Calculated properties

PET-OMat-S (machine-learned potential) gives CdMg₃O₄ (Cm) a cell volume per atom of 13.3 Å^3/atom.
PBE predicts that GeSi3O8 (P2/m) has a cell volume per atom of 8.5 Å^3/atom.
PBE+U gives PrMnGeO₅ (P1̄) a cell volume per atom of 12.9 Å^3/atom.
GFN1-xTB (tight binding) predicts that SnGe (Cm) ((001)-plane biaxial strain: +1%) has a cell volume per atom of 20.8 Å^3/atom.
PBE gives Sr₂ZrTiO₆ (P4mm) a cell volume per atom of 13.5 Å^3/atom.
PBEsol predicts that PbGeSi₁₄ (P4̄2m) has a cell volume per atom of 21.1 Å^3/atom.
LDA gives α-MnS (Fm3̄m) (pressurized to 6 GPa) (remark: not the ground state) a cell volume per atom of 13.5 Å^3/atom. In experiments on MnS (Fm-3m) at ambient pressure, the volume is 17.82 Å³/atom (diffraction).
PBE predicts that Al2SiO5 (C2/c) has a cell volume per atom of 8.8 Å^3/atom. Measurements on Al2SiO5 (P-1) find a volume of 9.19 Å³/atom (diffraction).
MACE-MPA-0 (machine-learned potential) gives PtNiAl₃ (P3m1) ((0001)-plane biaxial strain: +1%) a cell volume per atom of 15.3 Å^3/atom.
PBE predicts that Pt₃Pd₂Ni₂ (R3m) has a cell volume per atom of 14.4 Å^3/atom.
PET-OMat-S (machine-learned potential) predicts that Fe₃Co₂Mn (P4/mmm) ((001)-plane biaxial strain: -2%) has a cell volume per atom of 11.2 Å^3/atom.
LDA predicts that RuO2 (P42/mnm) has a cell volume per atom of 10.1 Å^3/atom. Measurements on it find a volume of 10.46 Å³/atom (diffraction).
PBEsol predicts that wurtzite SiGe (P6₃mc) ((0001)-plane biaxial strain: +1.2%) has a cell volume per atom of 21.9 Å^3/atom.
SevenNet-0 (machine-learned potential) predicts that half-Heusler MgPtSb (F-43m) has a cell volume per atom of 21.4 Å^3/atom.
r²SCAN predicts that tetragonal HfO₂ (pressurized to 2 GPa) has a cell volume per atom of 11.0 Å^3/atom. In the lab, HfO2 (P21/c) at ambient pressure shows a volume of 11.53 Å³/atom (diffraction).
WC predicts that SrS2 (I4/mcm) has a cell volume per atom of 23.3 Å^3/atom.
MACE-MPA-0 (machine-learned potential) gives Co2NiCu3 (P-3m1) a cell volume per atom of 11.4 Å^3/atom.
PBE+D4 gives 3C-SiC a cell volume per atom of 10.3 Å^3/atom. In experiments on it, the volume is 10.35 Å³/atom (diffraction).
r2SCAN+D3(BJ) gives 3R-WS₂ (R3m) a cell volume per atom of 18.0 Å^3/atom. In experiments on it, the volume is 17.74 Å³/atom (diffraction).
PET-OMat-S (machine-learned potential) gives MnTe (P6₃/mmc) (remark: doubtful: it relaxed to a cell whose proportions differ from the given one's by over 8%) a cell volume per atom of 23.2 Å^3/atom. As measured, it has a volume of 24.89 Å³/atom (diffraction).
GFN1-xTB (tight binding) predicts that Ge2SiC (P-4m2) (-2% biaxial strain in the (001) plane) has a cell volume per atom of 17.6 Å^3/atom.
EAM (force field) predicts that W₄Mo₃ (Fmm2) ((001)-plane biaxial strain: -1%) has a cell volume per atom of 15.6 Å^3/atom.
PBEsol gives LaScTa₂O₈ (Cm) (uniaxial [001] strain of -0.75%) a cell volume per atom of 13.2 Å^3/atom.
PBE predicts that Ca₄ZnO₅ (I4/mmm) has a cell volume per atom of 13.4 Å^3/atom.